Computed values

We ran PBEsol+DMFT on the (111) surface of VCo3 (Pm-3m) (4.0 Å film) and found that its largest paramagnetic-state d-shell local moment at long times is 0.434 Bohr magnetons, its largest instantaneous d-shell magnetic moment is 1.929 Bohr magnetons and its ratio of the quasiparticle effective mass to the band mass is 1.706. When ordered In₀.₅Ga₀.₅S(010) surface (P2₁/m) (7.3 Å film) is calculated with r2SCAN+rVV10, the ionization energy is 5.3 eV. We ran WC on the Sr-Ca-Y-Pt compound SrCa₂YPt (P4/mmm) and found that its density of states within about 0.4 eV of the Fermi energy is 0.727 states/eV per atom. When Hf substituting for Ta in TaRh (P4/nmm) (1 in 16) is calculated with PBEsol, the density of states within about 0.4 eV of the Fermi energy is 0.856 states/eV per atom. When a neutral vacancy on the Ge sublattice (V(Ge)) (site 2 of 3) in ordered Sn₀.₅Ge₀.₅Se (P3m1) (36-atom cell) is calculated with r²SCAN, the average outward relaxation of the first-neighbor shell around the defect is 0.171 Å and the maximum atomic displacement in the host lattice is 0.480 Å. We ran r²SCAN on a neutral vacancy on the Sc sublattice (V(Sc)) (next to 6 Al, 2 In and 6 Sc) in Sc-In-Al compound Sc₆InAl₅ (Immm) (24-atom cell, from the pure elements) and found that its formation enthalpy is 1.0 eV. When the (100) surface of CdZn4S3Se2 (I-4m2) (3.9 Å film) is calculated with vdW-DF-C09, the ionization energy is 5.4 eV. When a (101̄0)-oriented film of Mg-Ni-In compound MgNi₂In (about 11 Å thick (on the ordered crystal's own axes)) is calculated with HSE06, the work function φ is 4.4 eV. When a neutral Pd-on-Sn antisite in Pd2CuSn (P4/mmm) (32-atom cell, from the pure elements) is calculated with SCAN+rVV10 (remark: doubtful: it includes the strain energy of another functional's geometry), the formation enthalpy is 0.4 eV. Measurements on undoped ZnSnO3 (R3c) find a band gap of 3.4 eV. We ran evGW@r2SCAN on a Ge dopant on a Sn site (Ge(Sn)) in LiNbO3-type ZnSnO₃ (1 in 8) and found that its computed largest energy gap near the Fermi level is 3.608 eV and its computed energy gap between occupied and unoccupied states is 3.608 eV. When the (101̄0) facet of calcium palladium antimonide (Ca₂Pd₆Sb₃) (P6̄2m) (13.2 Å film) is calculated with r²SCAN, the average nearest-neighbor distance is 2.644 Å, the z_max − z_min of the slab's atomic positions is 12.15 Å and the shortest interatomic distance d_min is 2.511 Å. We ran PBEsol on the (110) surface of Ba2SrMg (P4mm) (12.0 Å film) (remark: doubtful) and found that its density of states within about 0.2 eV of the Fermi energy is 1.435 states/eV per atom. When the (112̄0) facet of Sr-Y-Zn-Ga compound SrYZn₂Ga₂ (P3̄m1) (4.4 Å film) is calculated with HISS, the computed E_gap is 0.0 eV. We ran r²SCAN on a (010)-oriented film of nickel gallium phosphide (Ni₂GaP) (about 8 Å thick (on the ordered crystal's own axes)) and found that its work function φ is 4.9 eV. We ran PBEsol on a S dopant on a Cl site (S(Cl)) in cesium magnesium thallium chloride (CsMgTlCl₆) (P312) (1 in 18) and found that its net spin magnetisation per cell is 1 Bohr magnetons and its maximum spin magnetic moment on a single atom is 0.671 Bohr magnetons. When CdGa₂GeO₆ (C2/c) is calculated with r²SCAN, the a-axis length is 9.043 Å, the length of lattice vector b is 10.78 Å, the lattice constant c is 5.828 Å, the ρ is 5.441 g/cm^3, the average nearest-neighbor distance is 1.854 Å and the β (conventional cell) is 115.4 deg. We ran r²SCAN on a neutral Se vacancy (site 3 of 6) in HgZn5Se6 (P1) (24-atom cell) and found that its average outward relaxation of the first-neighbor shell around the defect is -0.185 Å and its maximum atomic displacement in the host lattice is 0.813 Å. We ran r2SCAN+rVV10 on an In dopant on an Al site (In(Al)) in Rh-Pt-Al compound Rh₂PtAl (I4̄m2) (1 in 8) and found that its substitution energy E_sub is 1.1 eV. When S substituting for O (6-fold site) in La2CuO4 (Cmce) (1 in 16) is calculated with PBEsol, the substitution energy E_sub is 3.3 eV. When a neutral H interstitial (Hᵢ) in ordered Ga₀.₄Al₀.₆As₀.₈Sb₀.₂ (Imm2) (30-atom cell, from the pure elements) is calculated with LDA (remark: doubtful: it includes the strain energy of another functional's geometry), the formation enthalpy is 1.5 eV. When VRuRh4 (P2/m) is calculated with HSE06, the computed E_gap is 0.0 eV. When a neutral Se-on-S antisite (next to 2 Ta and 1 W) in Ta3WS6Se2 (Imm2) (24-atom cell, from the pure elements) is calculated with r2SCAN+rVV10+SOC (remark: doubtful: it includes the strain energy of another functional's geometry), the formation enthalpy is 0.5 eV. When the (112̄0) facet of zinc rhenium fluoride (ZnReF₆) (R3̄) (7.8 Å film) is calculated with r²SCAN, the average nearest-neighbor distance is 1.954 Å, the z_max − z_min of the slab's atomic positions is 7.429 Å and the shortest interatomic distance d_min is 1.892 Å. We ran r²SCAN on a neutral vacancy on the Bi sublattice (V(Bi)) (site 2 of 3) in copper bismuth oxide (Cu₂Bi₅O₁₂) (C2/m) (38-atom cell, from the pure elements) (remark: doubtful) and found that its formation enthalpy is 5.1 eV. We ran r2SCAN+SOC on a Na dopant on a Zr site (Na(Zr)) in Zr-V-Cr compound Zr₂V₃Cr (R3̄m) (1 in 8) and found that its density of states within about 0.4 eV of the Fermi energy is 1.312 states/eV per atom. When a neutral Te vacancy (next to 6 Sb) in AgSbTe2 (P-3m1) (36-atom cell) is calculated with r²SCAN, the average outward relaxation of the first-neighbor shell around the defect is -0.641 Å and the maximum atomic displacement in the host lattice is 2.982 Å. When Ca2NCl (P63/mmc) is calculated with PBEsol, the ΔEf is -1.7 eV atom⁻¹. When As substituting for P (6-fold site) in KZn4P3 (R-3m) (1 in 12) is calculated with PBEsol, the substitution energy E_sub is 0.1 eV. When the (001) facet of Fe-Pd-Ni compound Fe₂PdNi₆ (C2/m) (21.4 Å film) is calculated with r²SCAN, the net magnetization is 1.2 μ_B/atom. When the Au-In-Sn compound Au₄In₅Sn₃ (I4̄2m) is calculated with PBEsol, the ΔEf is -0.2 eV atom⁻¹. As measured, CuCrS2 (R3m) has a volume of 16.35 Å³/atom (300 K, diffraction). When CuCrS2 (R3m) is calculated with SevenNet-l3i5 (machine-learned potential), the volume per atom is 16 Å3/atom. We ran r²SCAN on ordered Zn₀.₂₅Cd₀.₇₅GeN₂ (P1) and found that its me* is 0.16 m₀.